DFT results

At the DFT-r2SCAN level, KLiMoN2 (space group P-4m2) shows an electronic DOS in a window of about ±0.2 eV centered on the Fermi energy of 0.154 states/eV per atom. At the DFT-PBE level, NaY2Zn8In (space group Pmm2) shows a cell volume per atom of 19.5 A^3/atom. According to PET-MAD-S 1.6 (machine-learned potential), Ta4C3Si (space group P63/mmc) has an elastic constant C44 of 175.3 GPa, a Poisson's ratio (Voigt–Reuss–Hill average) of 0.283, an isotropic aggregate V_P of 5.242 km/s, an isotropic aggregate V_S of 2.886 km/s and a Debye temperature Θ_D from the average sound velocity of 414.7 K. At the DFT-PBE level, HfCrNO (space group R3m) (keeping the HfTiNO lattice) shows a computed E_g of 0.00 eV. At the LAK level, dihydrogen monoxide (space group P4_2nm) (remark: doubtful: it includes the strain energy of another functional's geometry) shows an energy relative to the I41/amd phase of 4.74 meV/atom. According to DFT-PBE, Hf3ZrO8 (space group P-4m2) (biaxially strained by -1% in the (001) plane) has an a of 3.571 Å, a lattice constant c of 10.52 Å, a ρ of 9.342 g cm⁻³, a mean nearest-neighbor separation of 2.069 Å, a shortest bond length from O to its first coordination sphere of 2.068 Å and a longest center-to-vertex distance in the O coordination polyhedron of 2.070 Å. At the DFT-r2SCAN level, Fe6SiO8 (space group P6_3mc) shows a maximum spin magnetic moment on a single atom of 3.580 Bohr magnetons. At the PBE+U level, Eu3Ga3Sn4 (space group I-43d) shows an a of 10.29 Å. According to PET-OMat-S (machine-learned potential), Pd5In3 (space group Pbam) (biaxially strained by +1% in the (010) plane) has a cell volume per atom of 17.4 A^3/atom. As measured, unstrained Pd5In3 (Pbam) has a volume of 16.35 Å³/atom (diffraction). At the DFT-PBE level, In2CuSn (space group C2/m) (pressure: 1.5 GPa) shows a computed E_g of 0.00 eV. At the DFT-PBEsol level, Ba2CaTeO6 (space group Fm-3m) (at 3 GPa) (remark: without LO-TO splitting) shows a top zone-centre optical mode of 756 cm-1. As measured, Ba2CaTeO6 (Fm-3m) at ambient pressure has a highest zone-centre phonon of 748 cm⁻¹ (powder, Raman). According to vdW-DF-cx, CdZnP4 (space group F222) has a computed minimum direct band gap of 1.629 eV. At the PBE+D3(BJ) level, Ru2Br3I3 (space group Amm2) (biaxially strained by -0.8% in the (100) plane) shows an a of 5.987 Å, a unit-cell parameter b of 11.41 Å, a lattice constant c of 6.630 Å, a ρ of 6.032 g cm⁻³, a mean nearest-neighbor separation of 2.582 Å and a shortest bond length from Br to its first coordination sphere of 2.536 Å. At the PET-OMAD-S (machine-learned potential) level, Na2LiF3 (space group P-3m1) (biaxially strained by -2% in the (0001) plane) shows an elastic strain energy of 3.230 meV/atom and a mean in-plane stress (negative in compression) of -2.513 GPa. At the DFT (LDA) level, La2FeMnO6 (space group Fm-3m) shows an electronic DOS in a window of about ±0.2 eV centered on the Fermi energy of 0.418 states/eV per atom, a spin polarisation of the electronic states near the Fermi level of -54.93 %, a G_H of 102.7 GPa, a VRH Young's modulus of 258.0 GPa, an elastic constant C11 of 334.6 GPa and an elastic constant C12 of 96.91 GPa. At the PBE+D3(BJ) level, VAsCl (space group Amm2) (biaxially strained by -3% in the (100) plane) shows a net spin moment of 0.02 μB/atom. At the DFT-PBEsol level, Ta4CrC5 (space group R-3m) (under biaxial strain of -1.5% in the (10-10) plane, other dimensions fixed) shows an electronic DOS in a window of about ±0.2 eV centered on the Fermi energy of 0.369 states/eV per atom, a spin polarisation of the electronic states near the Fermi level of 16.90 %, a maximum spin magnetic moment on a single atom of 1.611 Bohr magnetons, an elastic strain energy of 12.07 meV/atom and a mean in-plane stress (negative in compression) of -12.57 GPa. According to PET-OMat-S (machine-learned potential), silicon(IV) oxide (space group Cc) (-3.6% uniaxial deformation along [010], cell otherwise fixed) has an elastic strain energy of 4.394 meV/atom and an axial stress under uniaxial loading (tensile positive) of -2.490 GPa. According to DFT-PBEsol, Co2Pd2SiGe (space group P3m1) (-0.75% strain applied along the [0001] axis) has a cell volume per atom of 12.7 A^3/atom. At the GW (G0W0@LDA) level, titanium(IV) oxide (space group P4_2/nmc) (keeping the ZrO2 lattice) shows a computed E_g of 2.86 eV. Measurements on unstrained TiO2 (anatase, I41/amd) find a band gap of 3.2 eV (bulk). At the CHGNet 0.3.0 (machine-learned potential) level, C2Si (space group P3m1) (under biaxial strain of -3.6% in the (0001) plane, other dimensions fixed) shows an elastic strain energy of 39.01 meV/atom and a mean in-plane stress (negative in compression) of -20.57 GPa. According to DFT-PBE, Nb2WMo2 (space group I4/mmm) (-4.5% uniaxial strain along [100]) has a lattice constant c of 16.39 Å, a ρ of 11.43 g cm⁻³, a mean nearest-neighbor separation of 2.751 Å, a shortest bond length from Nb to its first coordination sphere of 2.765 Å, a longest center-to-vertex distance in the Nb coordination polyhedron of 3.382 Å and a strain averaged over the two transverse directions of 1.245 %. According to PBE+D3(BJ), Pt4S3Se5 (space group P3m1) (-2.4% biaxial strain in the (0001) plane) has an out-of-plane strain normal to (0001) of 4.065 %. According to DFT-HSE06, SnSi3O8 (space group Immm) has a computed E_g of 4.96 eV.